Computed values

cubic ordered Si0.625Ge0.375 (P-43m, cubic), -3% (110) biaxial strain by DFT (PBEsol) → mass density 3.708 g/cm^3, mean NN distance 2.336 Å, shortest center-to-vertex distance in the Ge coordination polyhedron 2.348 Å, distance from germanium to the furthest atom in its first coordination sphere 2.378 Å, ε⊥ (normal to the (110) plane) 1.859 %
anti-CdCl2-type cesium oxide, P = 6 GPa by HSE06@PBE → calculated min. direct gap 3.944 eV; vs measured: Cs2O (R-3m) at ambient pressure: smallest direct gap 2.2 eV (powder, 4.2 K, optical absorption)
Rb2PtI6 (Fm-3m) by DFT (PBE) → volume 42.8 Å³ per atom; vs measured: volume 39.20 Å³/atom (diffraction)
orthorhombic SrCu2O3 (Cmmm, orthorhombic), P = 3 GPa by DFT (PBEsol) → frequency of the lowest Γ-point optical mode (negative values denote imaginary frequencies) 117.0 cm-1
rhombohedral Co3GeSnS2 (R-3m, rhombohedral) by PET-OMat-S (machine-learned potential) → G_Hill 60.76 GPa, Hill-averaged Young's modulus 152.0 GPa, C11 168.5 GPa, C12 65.31 GPa, C13 64.66 GPa, C33 188.8 GPa
rhombohedral Mg3Mn3B4O12 (R3, rhombohedral) by PBE+U → volume 11.5 Å³ per atom
CaSnO3 (R-3) by rSCAN (remark: doubtful) → hole effective mass (harmonic mean over directions) 2.230 m₀
L12 Pd3Au (Pm-3m, cubic) by r2SCAN meta-GGA → volume 15.6 Å³ per atom
VSnSe4, nanosheet, uniaxial ε = -2% along the shortest lattice translation by DFT-LDA → density of states within about 0.2 eV of the Fermi energy 0.361 states/eV per atom
orthorhombic ordered Ga0.2Al0.8P0.6As0.4 (Imm2, orthorhombic), (001)-plane biaxial strain: +3%, cell clamped out of plane by DFT (PBE) → hole effective mass (harmonic mean over directions) 0.244 m₀, strain energy Es 19.42 meV atom⁻¹, average in-plane normal stress (+ tensile, − compressive) 4.498 GPa
hexagonal CuAl (P-6m2, hexagonal), [0001] axis strained uniaxially by -1.5% by PET-OMAD-S (machine-learned potential) → volume 13.1 Å³ per atom; vs measured: unstrained CuAl (C2/m): volume 14.03 Å³/atom (diffraction)
cubic gallium nitride by DFT-LDA → volume 11.5 Å³ per atom; vs measured: GaN (P63mc): volume 11.52 Å³/atom (diffraction)
SnSi4Ge5 (R3m) by MACE-MPA-0 (machine-learned potential) → frequency of the lowest Γ-point optical mode (negative values denote imaginary frequencies) 44.12 cm-1
rhombohedral NbMo (R-3m, rhombohedral) by RPBE → formation enthalpy 0.25 eV atom⁻¹
tetragonal CoCuAl2 (P4/mmm, tetragonal) by DFT (PBE) → formation enthalpy -0.41 eV atom⁻¹
hexagonal Tm2Ni12P7 (P-6, hexagonal) by DFT (PBE) → formation enthalpy -0.78 eV atom⁻¹